First-principles data

monoclinic praseodymium scandium aluminum nitride PrSc11Al12N24 (space group Pm) / HSE06 / E_f: -1.55 eV/atom
Ta3Fe8Ga (space group P3m1) / r²SCAN / E_f: -0.07 eV/atom
L12 ScGa3 (space group Pm-3m) / r²SCAN / E_f: -0.51 eV/atom
hexagonal hafnium tin phosphide Hf2SnP (space group P63/mmc) / r²SCAN / E_f: -0.89 eV/atom
Li2Tl2SnTe4 (space group Fmm2) / r2SCAN+rVV10 / E_f: -0.58 eV/atom
rhombohedral ordered Hf0.375Zr0.625N (space group R-3m) / r²SCAN / E_f: -1.92 eV/atom
L21 Ni2TiGa / GGA-PBEsol / E_f: -0.58 eV/atom; vs lab value: formation enthalpy -170 kJ/mol (298 K, direct reaction calorimetry)
hexagonal Ti-Mn-Sn compound TiMnSn4 (space group P6222) / r²SCAN / E_f: -0.11 eV/atom
tetragonal praseodymium silver antimonide PrAgSb2 (space group P4/nmm) / r2SCAN+rVV10 / E_f: -0.80 eV/atom
cubic barium platinum germanide BaPt4Ge12 (space group Im-3) / r2SCAN+rVV10 / E_f: -0.38 eV/atom
orthorhombic scandium rhodium silicide ScRhSi2 (space group Pnma) / r2SCAN+rVV10 / E_f: -0.96 eV/atom
monoclinic Sc4Te4Se (space group C2/m) / r2SCAN+rVV10 / E_f: -1.51 eV/atom
La4Mg3Ni2 (space group P2/m) / r2SCAN+rVV10 / E_f: -0.19 eV/atom
trigonal PbMg17Zn18Se18S18 (space group P3m1) / HSEsol / E_f: -1.17 eV/atom
HoMoO4Cl (space group C2/m) / r2SCAN+rVV10 / E_f: -2.79 eV/atom
tetragonal gadolinium iron silicide GdFeSi (space group P4/nmm) / r²SCAN / E_f: -0.52 eV/atom
CuCr2O4 (space group I41/amd) / r²SCAN / E_f: -1.97 eV/atom; vs lab value: formation enthalpy -1293.3 kJ/mol (tetragonal, 298 K)
tetragonal ordered Zr0.2Ti0.8Be (space group P4/mmm) / r2SCAN+rVV10 / E_f: -0.14 eV/atom
monoclinic PbBi2TeSe3 (space group P21/m) / r2SCAN+rVV10 / E_f: -0.39 eV/atom
tetragonal titanium niobium nitride TiNbN2 (space group P4/mmm) / r²SCAN / E_f: -1.52 eV/atom
orthorhombic strontium cobalt oxide SrCoO2 (space group Cmcm) / r²SCAN / E_f: -2.06 eV/atom
orthorhombic ordered Ga0.5Al0.5N (space group Pna21) / r²SCAN / E_f: -1.14 eV/atom
trigonal YAlTeO6 (space group P-31c) / r²SCAN / E_f: -2.62 eV/atom
rhombohedral ordered CaMg0.5Zn1.5 (space group R-3m) / r2SCAN+rVV10 / E_f: -0.21 eV/atom